First-principles data

Compound	Symmetry	Method	Result	experimental value
cubic BaCl2	Fm-3m	HSE06	theoretical least direct gap 6.94 eV; theoretical band gap with spin-orbit coupling 6.91 eV	-
orthorhombic Sr2Ga2O5	Ima2, orthorhombic	HSE06	theoretical least direct gap 3.46 eV; density 5.50 g/cm³; energy above competing phases 45 meV/atom	-
Si6Sb3As	Pm	HSE06+D3	theoretical least direct gap 1.02 eV; density 4.29 g/cm³; energy above competing phases 103 meV/atom	-
monoclinic Sr3La4O9	Cc, monoclinic	HSE06	theoretical least direct gap 5.36 eV; theoretical band gap with spin-orbit coupling 5.33 eV; density 6.14 g/cm³; energy above competing phases 59 meV/atom	-
monoclinic Ag3Al5Se9	P21/c, monoclinic	HSE06	theoretical least direct gap 2.60 eV	-
Ca2Mg6SnN6	R-3	r2SCAN	theoretical least direct gap 1.93 eV	-
tetragonal NaSrHgBi	P4/nmm, tetragonal	HSE06	theoretical least direct gap 0.71 eV	-
Cs2MgGeTe4	C2	HSE06	theoretical least direct gap 2.12 eV; theoretical band gap with spin-orbit coupling 1.94 eV	-
orthorhombic AgInGaAsS2	Imm2, orthorhombic	HSE06	theoretical least direct gap 0.88 eV; theoretical band gap with spin-orbit coupling 0.86 eV; density 4.95 g/cm³; energy above competing phases 60 meV/atom	-
Zn3TeO6	R-3	HSE06	theoretical least direct gap 3.57 eV; theoretical band gap with spin-orbit coupling 3.39 eV; density 6.18 g/cm³; energy above competing phases 32 meV/atom	-
cubic BeO	F-43m, cubic	r2SCAN	theoretical least direct gap 8.51 eV	BeO (wurtzite, P63mc): band gap 10.6 eV
monoclinic Be2Mn2Al3Rh5Se16	P2/m, monoclinic	HSE06	theoretical least direct gap 1.44 eV	-
monoclinic LiY2TaO6	P21/c, monoclinic	HSE06	theoretical least direct gap 5.97 eV; density 6.40 g/cm³; energy above competing phases 36 meV/atom	-
monoclinic K2SnSi3As6	C2/c, monoclinic	HSE06	theoretical least direct gap 1.36 eV	-
triclinic CsLiBe2I4Br2	P1, triclinic	r²SCAN+rVV10	theoretical least direct gap 4.58 eV	-
monoclinic Rb2BeSnTe4	C2/c, monoclinic	HSE06	theoretical least direct gap 1.12 eV	-
2H-InSe	P63/mmc, hexagonal	HSE06+D3	theoretical least direct gap 1.21 eV; density 5.69 g/cm³; energy above competing phases 9 meV/atom	band gap 1.34 eV (single crystal, 17 K, optical absorption edge), density 5.55 g/cm³ (hexagonal)
monoclinic K2CdZn2GeTe6	C2/c, monoclinic	HSE06	theoretical least direct gap 1.28 eV	-
alpha-CuMoO4	P-1	r²SCAN+U	theoretical least direct gap 2.16 eV	-
2H-LiNbSe2	P63/mmc	HSE06	theoretical least direct gap 1.75 eV; theoretical band gap with spin-orbit coupling 1.00 eV; density 5.99 g/cm³	-
monoclinic K5(O2)Br3	C2/m, monoclinic	HSE06	theoretical least direct gap 3.41 eV	-
orthorhombic Rb2Zn3Te4	Ibam, orthorhombic	r2SCAN	theoretical least direct gap 2.10 eV	-
monoclinic Cs2CdSnSe4	C2/c, monoclinic	HSE06	theoretical least direct gap 1.88 eV	-
tetragonal Ba2Sr4Au3Bi3	I4/mmm, tetragonal	HSE06	theoretical least direct gap 1.03 eV	-